First-principles data

clinopyroxene MgGeO3, +3.6% uniaxial strain along [001], other dimensions held; HSE06@PBE; calculated direct gap Eg,dir: 4.425 eV; vs lab value: unstrained MgGeO3 (Pbca): optical gap 5.68 eV (polycrystal, 295 K, diffuse reflectance)
hexagonal MoRe6Co [P-6m2], +3% biaxial strain in the (11-20) plane, other dimensions held; PBE (remark: doubtful: the average over energy may be far from the value at the Fermi level itself, and can even change the other way); density of states within about 0.2 eV of the Fermi energy: 0.927 states/eV per atom
MoReS4 [Pm], -1% uniaxial strain along [100]; r2SCAN; density of states within about 0.2 eV of the Fermi energy: 0.494 states/eV per atom
β-SiC, +2.4% uniaxial strain along [001], other dimensions held; GLLB-SC; hole eff. mass (directional harmonic avg.): 0.517 m_0; vs lab value: unstrained SiC (3C, F-43m): hole mass 0.45 m_e
hexagonal HfOs2 [P6_3/mmc], -0.75% uniaxial strain along [11-20]; PBE; V/N: 17 Å³ per atom
trigonal TiSi2C3 [P3m1], -2.25% biaxial strain in the (0001) plane; HSE06; calculated direct gap Eg,dir: 1.763 eV
orthorhombic K2MnSi2O6 [C222_1]; PBE+U; enthalpy of formation: -2.8 eV per atom
δ-TaN; SCAN; average Fermi velocity: 10.70 10⁵ m/s